Calculated properties

CaAg (Cmcm), (100) surface, 4.1 Å film; r2SCAN+rVV10 (remark: doubtful); density of states within about 0.2 eV of the Fermi level 0.315 states/eV per atom
cubic LiPd₇ (Fm3̄m), gallium at the lithium position (Ga(Li)), on 1 of 4 sublattice sites; DFT-PBE (remark: doubtful); density of states within about 0.4 eV of the Fermi level 1.129 states/eV per atom
beta-molybdenum diboride (R3̄m); DFT-PBE; volume 9.2 Å³ per atom [observed: MoB2 (P6/mmm): volume 8.36 Å³/atom (diffraction)]
SrAgAs (P63/mmc), (11-20) surface, 4.4 Å film; DFT-r2SCAN (remark: doubtful: it includes the strain energy of another functional's geometry); surface energy 0.86 J/m²
monoclinic InAl₂Sb₃ (Cm), neutral aluminum-on-indium antisite defect (Al(In)), vs. pure elements, 30 atoms/cell; DFT-r2SCAN; defect formation energy 0.00 eV
B2 NiMn (Pm-3m), (110) surface, 8.1 Å film; revPBE; density of states within about 0.2 eV of the Fermi level 0.573 states/eV per atom; spin polarisation near the Fermi level -29.98 %; largest spin moment on one atom 3.860 μB
chalcopyrite MgSiAs2 (I-42d); PW91; calculated widest gap near the Fermi level 1.175 eV; calculated gap between filled and empty levels 1.175 eV [observed: band gap 1.83 eV]
trigonal ordered In₀.₅Ga₀.₅Se (P3̄m1), 2D sheet, 3 layers thick; r2SCAN+rVV10 (remark: doubtful); electron affinity 4.53 eV
tetragonal ordered HgTe₀.₅S₀.₅ (P4̄m2); PET-OMat-S (machine-learned potential); volume 31.8 Å³ per atom
tetragonal BAlN₂ (P4̄m2), with -1% equibiaxial strain parallel to (001) in the ordered crystal's frame; DFT-PBE; calculated widest gap near the Fermi level 3.138 eV; calculated gap between filled and empty levels 3.138 eV
monoclinic TiGeSi (C2/c); PW91 (remark: doubtful: it includes the strain energy of another functional's geometry); energy of formation -0.43 eV per atom
4Hb-tantalum diselenide (P6₃/mmc); PBE+D3(BJ); energy of formation -0.81 eV per atom